Simulation summary

According to DFT (PBEsol), the (1 0 0) facet of Ru$_{2}$O$_{5}$ (C2/m, #12) (7.7 Å film) has a vacuum work function of 5.51 eV.
According to HSEsol, the (1 0 0) facet of VPd$_{7}$ (I4/mmm, #139) (3.9 Å film) has a vacuum work function of 4.84 eV.
According to hybrid DFT (HSE06), the (001) surface of Zr3CoGe2 (Pnma) (10.4 Å film) has a vacuum work function of 4.09 eV.
At the hybrid DFT (HSE06) level, a slab cut parallel to the (101) plane of W$_{2}$Mo (about 12 Å thick ({310} on the underlying cubic axes), with V for the outermost W) shows a vacuum work function of 3.80 eV.
According to r2SCAN+D4, the (1 1 0) facet of La$_{5}$As$_{4}$S (I4/mmm, #139) (9.1 Å film) has a vacuum work function of 2.97 eV.
At the hybrid DFT (HSE06) level, the (1 1 0) facet of Pd$_{5}$Zn$_{4}$Al (P4/mmm, #123) (8.8 Å film) shows a vacuum work function of 4.66 eV.
According to vdW-DF-C09, the (10$\bar{1}$1) facet of Ti$_{7}$Co$_{6}$ (R$\bar{3}$m, #166) (4.2 Å film) (remark: doubtful: the result may owe much to the strain of another method's geometry) has a vacuum work function of 3.52 eV.
According to DFT (PBEsol), the (0 1 0) facet of Ba$_{3}$Sr$_{3}$Mg$_{2}$ (Immm, #71) (8.9 Å film) has a vacuum work function of 2.55 eV.
At the hybrid DFT (HSE06) level, the (100) surface of SrAg2GaSi (I4mm) (4.4 Å film) shows a vacuum work function of 3.44 eV.
According to hybrid DFT (HSE06), the (10$\bar{1}$0) facet of dihafnium nitride (P$\bar{3}$m1, #164) (16.7 Å film) has a vacuum work function of 3.54 eV.
At the DFT (r2SCAN) level, the (10$\bar{1}$0) facet of Fe$_{6}$SiGe$_{2}$ (P$\bar{6}$2m, #189) (22.3 Å film) shows a vacuum work function of 4.64 eV.
At the DFT (r2SCAN) level, the (1 1 0) facet of MgHf$_{2}$In$_{3}$ (P4/mmm, #123) (8.8 Å film) shows a vacuum work function of 3.97 eV.
According to WC, the (1 1 0) facet of Pd$_{5}$Au$_{4}$Bi (P4/mmm, #123) (4.7 Å film) has a vacuum work function of 5.06 eV.
When TaS2 (P-3m1) is measured, the work function is 5.2 eV. At the vdW-DF-cx level, a sheet of 1T-TaS2 (P-3m1) (3 layers) shows a vacuum work function of 5.23 eV.
According to hybrid DFT (HSE06), the (10$\bar{1}$0) facet of TiPdIn (P$\bar{6}$2m, #189) (17.6 Å film) (remark: doubtful) has a vacuum work function of 4.26 eV.
At the SG4 level, the (010) surface of Y3Co2Sn3 (C2/m) (10.8 Å film) shows a vacuum work function of 4.09 eV.